{"compound": "L12 MgAg3", "space_group": "#221", "system": "-2.4% biaxial strain in the (001) plane", "method": "PBEsol", "remark": "doubtful: the k-mesh, or the interpolation on it, may be too coarse", "room-temperature resistivity [micro-ohm cm]": 3.0}
{"compound": "calcite-type ScBO3", "system": "at 4.5 GPa", "method": "PBEsol", "cell length a [Å]": 4.740, "c-axis length [Å]": 14.99, "crystal density [g/cm³]": 3.545, "⟨d_NN⟩ [Å]": 1.524, "smallest first-neighbour distance of boron [Å]": 1.379, "first-shell B bond distance (max.) [Å]": 1.379, "lab value": "ScBO3 (calcite type, R-3c) at ambient pressure: a = 4.759, c = 15.321 Å, density = 3.45 g/cm³"}
{"compound": "TiSi2C3", "space_group": "#119", "system": "+1% biaxial strain in the (001) plane, other dimensions held", "method": "PBEsol", "⟨d_NN⟩ [Å]": 1.927, "smallest first-neighbour distance of carbon [Å]": 1.903, "first-shell C bond distance (max.) [Å]": 2.024}
{"compound": "B32 LiZn", "method": "PBEsol", "room-temperature resistivity [micro-ohm cm]": 7.3}
{"compound": "alpha-TiAu", "method": "r2SCAN", "D(E) averaged from about 0.2 eV below to about 0.2 eV above E_F [states/eV per atom]": 0.491, "⟨v_F⟩ [10⁵ m/s]": 4.238, "orientationally averaged unscreened plasma frequency [eV]": 4.087, "ħω_p,ab [eV]": 4.528, "c-axis unscreened plasma energy [eV]": 3.016, "⟨ρλ⟩ (orientational average) [10⁻¹⁶ Ω m²]": 13.99}
{"compound": "rutile RuO2", "system": "+3% biaxial strain in the (001) plane, other dimensions held", "method": "PBEsol", "D(E) averaged from about 0.2 eV below to about 0.2 eV above E_F [states/eV per atom]": 0.657, "orientationally averaged unscreened plasma frequency [eV]": 3.483, "ħω_p,ab [eV]": 3.463, "c-axis unscreened plasma energy [eV]": 3.523, "⟨ρλ⟩ (orientational average) [10⁻¹⁶ Ω m²]": 11.80, "product of resistivity and electron mean free path in the ab plane [10⁻¹⁶ Ω m²]": 12.22, "lab value": "unstrained RuO2 (P42/mnm): plasma energy = 5.22 eV (Drude term of Drude-Lorentz fit, bulk), plasma energy = 3.16 eV (in the basal plane, reflectivity)"}
{"compound": "KTiS2", "space_group": "#164", "method": "PBEsol", "remark": "without LO-TO splitting", "maximum zone-center phonon frequency (no LO-TO splitting) [1/cm]": 394}
{"compound": "Cu3AsS4", "space_group": "I-42m", "method": "PBEsol", "formation energy [eV per atom]": -0.25, "lab value": "Cu3AsS4 (enargite, Pmn21): formation enthalpy = -179 kJ/mol (298.15 K)"}